Q: What does r²SCANh give for pyrochlore Y2Ti2O7 (Fd-3m)?
A: The theoretical band gap is 4.21 eV.

Q: What does optB88-vdW give for orthorhombic trichromium dicarbide?
A: The bulk modulus is 320 GPa.
In experiments on it, the bulk modulus is 319 GPa (polycrystal, ultrasonic interferometry).

Q: What does SCAN give for scheelite-type calcium molybdenum oxide?
A: The volume is 12.8 Å³ per atom.
As measured, it has a volume of 12.98 Å³/atom (diffraction).

Q: What does vdW-DF-cx give for nantokite (copper monochloride)?
A: The elastic constant C33 is 65.8 GPa, the elastic constant C44 is 10.5 GPa and the elastic constant C66 is 10.5 GPa.
Measurements on it find a C44 of 14.5 GPa (sphalerite, 300 K).

Task: estimate the PBE+D3 result for zinc-blende GaP (F-43m) (remark: of the electrons alone, at long wavelengths).
Answer: refractive index 3.22 and birefringence 0.000
Experimentally, it has a refractive index of 3.0137 (at 4000 nm, minimum deviation).

Task: estimate the rVV10 result for trigonal Bi4GeTe7 (P-3m1).
Answer: theoretical band gap 0.39 eV
Experimentally, Bi4GeTe7 (P-3m1) has a band gap of 0.21 eV (powder, temperature dependence of resistivity in the intrinsic region).

Q: What does optB86b-vdW give for TlGaTe2 (I4/mcm)?
A: The volume is 30.6 Å³ per atom.
Measurements on it find a volume of 30.48 Å³/atom (diffraction).

Task: estimate the PBEsol result for tetragonal anhydrous lithium hydroxide (LiOH) (P4/nmm).
Answer: theoretical band gap 4.05 eV

Q: What does rev-vdW-DF2 give for alpha-Zn3P2 (P42/nmc)?
A: The lattice constant a is 8.082 Å and the lattice constant c is 11.369 Å.
Experimentally, it has a = 8.089, c = 11.407 Å (D5_9).

Task: estimate the r²SCAN+rVV10 result for cubic dimagnesium silicide (Mg2Si) (Fm-3m).
Answer: energy of formation -0.20 eV per atom
Experiment gives it a formation enthalpy of -63.59 kJ/mol (cubic).

Q: What does RPBE give for CrF3 (R-3c)?
A: The lattice constant a is 5.252 Å and the lattice constant c is 13.437 Å.
Experiment gives it a = 4.98, c = 13.22 Å (trigonal).

Task: estimate the vdW-DF2 result for L12 scandium trialuminide (Pm-3m).
Answer: elastic constant C33 164 GPa, elastic constant C44 58.5 GPa and elastic constant C66 58.5 GPa

Task: estimate the B3LYP result for orthorhombic barium magnesium tetrafluoride (BaMgF4) (Cmc2_1).
Answer: isotropic shear modulus 30.4 GPa, isotropic Young's modulus 78.1 GPa, isotropic Poisson's ratio 0.282, elastic constant C11 128 GPa, elastic constant C12 34.6 GPa and elastic constant C13 65.4 GPa
When it is measured, the shear modulus is 33.18 GPa (orthorhombic, 293 K, Hill average of measured single-crystal constants, ultrasonic pulse) and the Poisson's ratio is 0.269 (orthorhombic, 293 K, Hill average of single-crystal constants, ultrasonic pulse).

Q: What does r2SCAN give for rock-salt sodium bromide (Fm-3m) (remark: of the electrons alone, at long wavelengths)?
A: The refractive index is 1.65 and the birefringence is 0.000.
When it is measured, the refractive index is 1.641 (NaCl type, at 589 nm, 291 K).

Q: What does revPBE+D3 give for phenacite (beryllium orthosilicate)?
A: The isotropic shear modulus is 96.4 GPa, the isotropic Young's modulus is 246 GPa, the isotropic Poisson's ratio is 0.274, the elastic constant C11 is 314 GPa, the elastic constant C12 is 136 GPa and the elastic constant C13 is 87.3 GPa.
As measured, Be2SiO4 (R-3) has a shear modulus of 98.9 GPa (phenacite, single crystal, 298 K, isotropic average), a C11 of 341.9 GPa, a C12 of 148 GPa (phenacite, single crystal, 298 K) and a C13 of 136 GPa.

Q: What does rVV10 give for rock-salt scandium(III) nitride?
A: The energy of formation is -2.03 eV per atom.
In the lab, ScN (Fm-3m) shows a formation enthalpy of -285 kJ/mol, or -1.48 eV/atom (298 K).

Q: What does HSE06 give for Tl3AsS4 fangite?
A: The lattice constant a is 9.223 Å, the lattice constant b is 11.137 Å and the lattice constant c is 9.307 Å.
When it is measured, a = 8.894, b = 10.855, c = 9.079 Å (diffraction, on the paper's own axes).

Q: What does optB88-vdW give for antifluorite Be2B (Fm-3m)?
A: The lattice constant a is 4.567 Å.
In the lab, it shows a = 4.67 Å (diffraction).

Q: What does LDA give for rock-salt KBr (Fm-3m)?
A: The elastic constant C33 is 50.3 GPa, the elastic constant C44 is 5.1 GPa and the elastic constant C66 is 5.1 GPa.
As measured, it has a C44 of 5 GPa (NaCl type, single crystal).

Task: estimate the OFR2 result for Tl2TeI6 (P21/c).
Answer: volume 39.6 Å³ per atom
Experimentally, Tl2TeI6 (P21/c) has a volume of 40.12 Å³/atom (diffraction).

Task: estimate the LAK result for cubic Bi12TiO20 (I23).
Answer: theoretical least direct gap 3.29 eV

Q: What does PBE give for hexagonal Sc3In (P6_3/mmc)?
A: The volume is 23.3 Å³ per atom.
Experimentally, it has a volume of 23.13 Å³/atom (diffraction).

Q: What does vdW-DF-cx give for calomel (mercury monochloride)?
A: The energy of formation is -0.62 eV per atom.
Experimentally, it has a formation enthalpy of -265.4 kJ/mol for Hg2Cl2, or -0.6877 eV/atom (298 K).

Task: estimate the rVV10 result for tetradymite-type Sb2Te2Se.
Answer: volume 32.6 Å³ per atom
When it is measured, the volume is 30.32 Å³/atom (302 K, diffraction).

Task: estimate the SCAN result for B1 lithium chloride.
Answer: volume 16.6 Å³ per atom
In experiments on it, the volume is 17.00 Å³/atom (diffraction).

Q: What does r²SCAN0 give for orthorhombic BaBr2 (Pnma)?
A: The lattice constant a is 8.310 Å, the lattice constant b is 4.983 Å and the lattice constant c is 9.959 Å.
Measurements on it find a = 8.276, b = 4.956, c = 9.919 Å (quoted from Brackett et al., on the paper's own axes).

Task: estimate the PBE result for 2H-aluminium nitride.
Answer: static permittivity 8.8
In the lab, it shows a static permittivity of 9.14 (wurtzite, average).

Task: estimate the evGW0 result for orthorhombic palladium diselenide (Pbca) (geometry optimized with r2SCAN).
Answer: theoretical band gap 0.95 eV
Experimentally, PdSe2 (Pbca) has a band gap of 0.49 eV (layered pentagonal, 300 K, photoconductor spectral response).

Task: estimate the G0W0 and the Bethe-Salpeter equation, for the lowest exciton, which may be dark or indirect result for hexagonal dipraseodymium trioxide (geometry optimized with r2SCAN) (remark: estimated for the indirect exciton, with the direct one at 5.55 eV; 4f levels left out).
Answer: theoretical optical gap 5.17 eV
As measured, it has a band gap of 3.5 eV (optical spectra).

Task: estimate the vdW-DF-cx result for rutile TiO2 (P42/mnm).
Answer: volume 10.4 Å³ per atom
As measured, TiO2 (P42/mnm) has a volume of 10.40 Å³/atom (diffraction).

Task: estimate the SCAN result for spinel CuRh2S4.
Answer: net moment 0.00 μB per atom

Q: What does SCAN give for triclinic KSbSe2 (P-1)?
A: The volume is 31.1 Å³ per atom.
In experiments on it, the volume is 30.48 Å³/atom (diffraction).